DFT results

r²SCAN+D4 predicts that FeGe(OH)6 (P1) has a polycrystalline shear modulus G of 52.7 GPa, a tensile modulus (isotropic) of 132 GPa and an aggregate Poisson's ratio of 0.251.

revPBE+D3 predicts that Ni2SiO4 (Fd-3m) (remark: D3 may have made this false) has a formation energy from the elements of -1.46 eV per atom. As measured, it has a formation enthalpy of -328 kcal/mol (spinel, 298 K).

revPBE+D3 gives cubic MnV2O4 (remark: D3 may have made this false) a formation energy from the elements of -1.98 eV per atom.

r²SCAN gives L12 LuPd3 a formation energy from the elements of -0.92 eV per atom.

r²SCAN0 gives barium nickel tantalum oxide (Ba3NiTa2O9) (P-3m1) a m_spin(Ni) of 1.78 μ_B.

PBE predicts that wolframite-type MgMoO4 has a high-frequency relative permittivity of 4.76.

B3LYP predicts that berthierite (FeSb2S4) has a m_spin(Fe) of 3.53 μ_B.

HSEsol gives Bi4Si3O12 (I-43d) (remark: of the electrons alone, at long wavelengths) a refractive index of 1.94 and a birefringence Δn of 0.000. As measured, it has a refractive index of 2.05 (at 589 nm).

B3LYP gives BiCu3O2(SeO3)2Cl (Pmmn) a theoretical direct band gap of 3.13 eV.

r²SCAN gives cadmium telluride (CdTe) a highest Γ phonon frequency (with NAC) of 162 cm⁻¹ and a LO phonon frequency at Γ of 162 cm⁻¹. Experiment gives it a zone-centre LO phonon of 21.3 meV.

r²SCAN predicts that gadolinium scandium sulfide (GdScS3) (Pnma) has an average volume per atom of 21.6 Å^3/atom. Measurements on it find a volume of 21.24 Å³/atom (diffraction).

revTPSS predicts that vanadium molybdenum oxide (VMoO5) (P4/n) has an a-axis length of 6.630 Å and a unit cell dimension c of 4.450 Å. In experiments on VMoO5 (P4/n), a = 6.608 Å.

r²SCAN0 gives Ag2WO4 (Pnn2) (on the r2SCAN structure) a theoretical direct band gap of 3.96 eV. Experiment gives Ag2WO4 (Pnn2) an optical gap of 3.22 eV (at an unstated temperature, on a commercial sample).

r²SCAN gives α-MoO3 an average volume per atom of 13.0 Å^3/atom. In the lab, it shows a volume of 12.68 Å³/atom (293 K, diffraction).

PBEsol gives infinite-layer LaNiO2 (remark: in its own antiferromagnetic order) a net spin moment of 0.00 μB/atom.

r²SCAN0 gives barium zirconium sulfide (Ba3Zr2S7) (P4_2/mnm) an average volume per atom of 26.7 Å^3/atom. Experiment gives Ba3Zr2S7 (P42/mnm) a volume of 26.32 Å³/atom (153 K, diffraction).

RPBE predicts that cubic Laves phase CeAl2 has an average volume per atom of 21.5 Å^3/atom. Experiment gives it a volume of 21.74 Å³/atom (diffraction).

HSE06+D3 gives ReB4 (P63/mmc) an a-axis length of 2.885 Å and a unit cell dimension c of 10.713 Å. Experiment gives ReB4 (P63/mmc) a = 2.93, c = 10.815 Å (hexagonal, puckered boron layers linked by B2 dumbbells, 300 K, synchrotron powder XRD).

PBE0 gives cesium copper iodide (CsCu2I3) (Cmcm) an a-axis length of 11.174 Å, a unit-cell parameter b of 14.071 Å and a unit cell dimension c of 5.786 Å. In experiments on CsCu2I3 (Cmcm), a = 10.505, b = 13.147, c = 6.072 Å (diffraction, on the paper's own axes).

B3LYP predicts that gadolinium scandium oxide (GdScO3) (Pnma) has an a-axis length of 5.783 Å, a unit-cell parameter b of 8.024 Å and a unit cell dimension c of 5.523 Å. Experiment gives it a = 5.745, b = 7.931, c = 5.481 Å (orthorhombic perovskite, Pnma setting, powder X-ray diffraction, on the paper's own axes).

r²SCAN0 predicts that ZnB12O14(OH)10 (P21/c) (on the r2SCAN+rVV10 structure) has a theoretical direct band gap of 9.02 eV.

BEEF-vdW predicts that CdI2-type ZrSe2 has an a-axis length of 3.814 Å and a unit cell dimension c of 6.663 Å. In the lab, ZrSe2 (P-3m1) shows a = 3.77, c = 6.138 Å (octahedral coordination).

PBEsol predicts that chromium bromide (CrBr3) (R-3) has an average volume per atom of 27.1 Å^3/atom. Experimentally, it has a volume of 25.74 Å³/atom (diffraction).

PBE+U gives α-CoI2 (P-3m1) a m_spin(Co) of 2.55 μ_B.

r²SCAN with independent particles and HSE06's gap, where absorption reaches 1 per μm predicts that chalcopyrite CuGaSe2 (r2SCAN-optimized structure) has a theoretical optical gap of 1.44 eV. Experimentally, it has a band gap of 1.68 eV (chalcopyrite, 300 K).

B3LYP gives tetragonal TlInSe2 (I4/mcm) an a-axis length of 8.506 Å and a unit cell dimension c of 7.063 Å. Experiment gives it a = 8.064, c = 6.833 Å (diffraction).

B3LYP predicts that yttrium manganese oxide (YMnO3) (P6_3cm) has a net spin moment of 0.27 μB/atom. Experiment gives YMnO3 (hexagonal, P63cm) a saturation moment per atom of 0.04 μB (in a saturating field, average per Mn over oxygen-deficient strained film on Al2O3 with coexisting ferromagnetic and antiferromagnetic regions, SQUID magnetometry).

r²SCAN+U, with HSE06's ε∞ predicts that rutile MnF2 (P4_2/mnm) (remark: the highest polar mode's) has a TO phonon frequency at Γ of 360 cm⁻¹.

SCAN gives Ba4B11O20F (Cmc2_1) an a-axis length of 18.791 Å, a unit-cell parameter b of 10.717 Å and a unit cell dimension c of 8.617 Å. Experimentally, Ba4B11O20F (Cmc21) has a = 18.811, b = 10.715, c = 8.603 Å (296 K, diffraction, on the paper's own axes).

revTPSS gives α-CaF2 (remark: without LO-TO splitting) a highest Γ-point phonon frequency of 314 cm⁻¹. In experiments on it, the highest zone-centre phonon is 320 cm⁻¹ (fluorite, Raman spectroscopy).

G0W0@r²SCAN+U predicts that MnGeAs2 (I-42d) (r2SCAN-optimized structure) has a theoretical bandgap of 1.73 eV.

r²SCAN gives Zr5Sn3 (P63/mcm) an a-axis length of 8.521 Å and a unit cell dimension c of 5.795 Å. In experiments on Zr5Sn3 (P63/mcm), a = 8.461 Å (Mn5Si3 type).